Calculated properties

DFT-LDA run on Ga2GeTe4 (space group R-3m), at 1.5 GPa finished: near-Fermi-level density of states (DOS, window half-width ≈ 0.2 eV) = 0.504 states/eV per atom
DFT (PBE) run on C2HgTi2 (space group P4mm) finished: near-Fermi-level density of states (DOS, window half-width ≈ 0.2 eV) = 0.289 states/eV per atom
DFT (PBEsol) run on half-Heusler AuMgSn (space group F-43m), at 1.5 GPa finished: near-Fermi-level density of states (DOS, window half-width ≈ 0.2 eV) = 0.334 states/eV per atom, mean carrier speed at the Fermi energy = 10.25 10⁵ m/s
DFT (PBE) run on CuGeO2 (space group Cmc21), -3% biaxial strain in the (001) plane, other dimensions held finished: near-Fermi-level density of states (DOS, window half-width ≈ 0.2 eV) = 0.316 states/eV per atom, strain-induced change in total energy = 19.36 meV atom⁻¹, average in-plane stress (tensile positive) = -8.749 GPa
WC run on Ge2TiW (space group Pmm2), -2.25% uniaxial strain along [001], other dimensions held finished: near-Fermi-level density of states (DOS, window half-width ≈ 0.2 eV) = 0.421 states/eV per atom, mean carrier speed at the Fermi energy = 5.815 10⁵ m/s
DFT (PBEsol) run on Al4Co2PtRu (space group Cmmm), -1.5% biaxial strain in the (001) plane, other dimensions held finished: near-Fermi-level density of states (DOS, window half-width ≈ 0.2 eV) = 0.333 states/eV per atom, strain-induced change in total energy = 8.619 meV atom⁻¹, average in-plane stress (tensile positive) = -7.606 GPa
DFT (PBE) run on NiP4Pb3 (space group I-42m), +1% biaxial strain in the (100) plane finished: near-Fermi-level density of states (DOS, window half-width ≈ 0.2 eV) = 0.296 states/eV per atom, strain-induced change in total energy = 1.073 meV atom⁻¹, average in-plane stress (tensile positive) = 0.626 GPa
WC run on TiNiCuAl (space group P4mm), -1.2% biaxial strain in the (001) plane finished: near-Fermi-level density of states (DOS, window half-width ≈ 0.2 eV) = 0.862 states/eV per atom, mean carrier speed at the Fermi energy = 3.568 10⁵ m/s, spin polarisation in the vicinity of the Fermi level = 6.65 %, largest single-site spin moment (m_max) = 0.301 μ_B
DFT (r2SCAN) run on Ni3Pd (space group Fm-3m), at 2.5 GPa finished: near-Fermi-level density of states (DOS, window half-width ≈ 0.2 eV) = 1.018 states/eV per atom, mean carrier speed at the Fermi energy = 3.630 10⁵ m/s, spin polarisation in the vicinity of the Fermi level = -72.10 %, largest single-site spin moment (m_max) = 0.805 μ_B
DFT (r2SCAN) run on CuPt (space group P3m1), +0.75% biaxial strain in the (0001) plane finished: near-Fermi-level density of states (DOS, window half-width ≈ 0.2 eV) = 0.515 states/eV per atom, strain-induced change in total energy = 1.811 meV atom⁻¹, average in-plane stress (tensile positive) = 2.817 GPa
DFT-LDA run on rutile O2W (space group P42/mnm), +1.2% biaxial strain in the (001) plane (remark: doubtful) finished: near-Fermi-level density of states (DOS, window half-width ≈ 0.2 eV) = 0.231 states/eV per atom
AM05 run on O4TaTi (space group Cmmm) finished: near-Fermi-level density of states (DOS, window half-width ≈ 0.2 eV) = 0.540 states/eV per atom, spin polarisation in the vicinity of the Fermi level = 49.41 %, largest single-site spin moment (m_max) = 0.488 μ_B
AM05 run on Ge2PbSi (space group P-4m2), -0.5% uniaxial strain along [110] (remark: doubtful) finished: near-Fermi-level density of states (DOS, window half-width ≈ 0.2 eV) = 0.097 states/eV per atom
LDA (VWN) run on AlLa2O6Ru (space group R-3) finished: near-Fermi-level density of states (DOS, window half-width ≈ 0.2 eV) = 0.479 states/eV per atom, spin polarisation in the vicinity of the Fermi level = -73.18 %, largest single-site spin moment (m_max) = 0.588 μ_B
r²SCAN+SOC run on N5Ta3Ti2 (space group R-3m), at 20 GPa finished: near-Fermi-level density of states (DOS, window half-width ≈ 0.2 eV) = 0.404 states/eV per atom
DFT (PBEsol) run on BrIn3O4 (space group P4/mmm), on the lattice of In3O4Cl (remark: doubtful) finished: near-Fermi-level density of states (DOS, window half-width ≈ 0.2 eV) = 0.054 states/eV per atom
DFT (PBEsol) run on TiMo (space group Cmmm), +1% biaxial strain in the (001) plane, other dimensions held finished: near-Fermi-level density of states (DOS, window half-width ≈ 0.2 eV) = 1.213 states/eV per atom, mean carrier speed at the Fermi energy = 4.368 10⁵ m/s
DFT (PBEsol) run on Ta2CN (space group P3m1) finished: near-Fermi-level density of states (DOS, window half-width ≈ 0.2 eV) = 0.581 states/eV per atom
DFT (PBE) run on AsGa2N (space group R3m) finished: near-Fermi-level density of states (DOS, window half-width ≈ 0.2 eV) = 0.091 states/eV per atom
DFT (PBE) run on NiAu2InSn (space group P3m1), at 3 GPa finished: near-Fermi-level density of states (DOS, window half-width ≈ 0.2 eV) = 0.405 states/eV per atom
r²SCAN+rVV10 run on fcc Ir finished: near-Fermi-level density of states (DOS, window half-width ≈ 0.2 eV) = 0.900 states/eV per atom, mean carrier speed at the Fermi energy = 7.968 10⁵ m/s, intraband plasma frequency ω_p (isotropic average) = 10.74 eV, ρ_0λ averaged over transport directions = 3.735 10⁻¹⁶ Ω m²; vs lab value: Ir (Fm-3m): product of resistivity and mean free path 3.8 10⁻¹⁶ Ω m² (film, 295 K, by Fuchs' model, Fuchs-Sondheimer fit of resistivity against thickness)
DFT (PBEsol) run on CuInTe2 (space group R3m), +1.6% biaxial strain in the (0001) plane, other dimensions held finished: near-Fermi-level density of states (DOS, window half-width ≈ 0.2 eV) = 0.137 states/eV per atom, strain-induced change in total energy = 4.787 meV atom⁻¹, average in-plane stress (tensile positive) = 1.732 GPa, mean carrier speed at the Fermi energy = 3.906 10⁵ m/s
DFT-LDA run on NbS2Se2W (space group P3m1) finished: near-Fermi-level density of states (DOS, window half-width ≈ 0.2 eV) = 0.469 states/eV per atom
rev-vdW-DF2 run on PbSb2Si (space group R3m), at 1 GPa (remark: doubtful: the k-mesh, or the interpolation on it, may be too coarse) finished: near-Fermi-level density of states (DOS, window half-width ≈ 0.2 eV) = 0.384 states/eV per atom